Computed values

CoCaLiH6 (space group No. 216), -1% equibiaxial strain in (110) by MACE-MPA-0 (machine-learned potential) => cell volume per atom 8.6 Å^3/atom
BaSe2 (space group No. 140) by PBEsol on HSE06 bands + SOC => isotropic average of the electron mobility at T = 300 K 38.67 cm² V⁻¹ s⁻¹, μe,ab (300 K) 48.65 cm² V⁻¹ s⁻¹, electron mobility μe in the c direction at 300 K 18.72 cm² V⁻¹ s⁻¹, orientation-averaged mobility of holes at 300 K 37.56 cm² V⁻¹ s⁻¹, μh in the basal plane at 300 K 49.87 cm² V⁻¹ s⁻¹, μh,c (300 K) 12.96 cm² V⁻¹ s⁻¹
Fe3Ge (space group No. 225) by DFT-HSE06 (remark: doubtful: the run may have ended in a false, metastable or unconverged electronic or spin state) => cell volume per atom 12.6 Å^3/atom [expt.: Fe3Ge (P63/mmc): volume 12.21 Å³/atom (diffraction)]
Cd2AsI (space group No. 122), at 2 GPa by DFT-r2SCAN => minimum optical phonon frequency ω_min at the Γ point (imaginary modes negative) 21.74 1/cm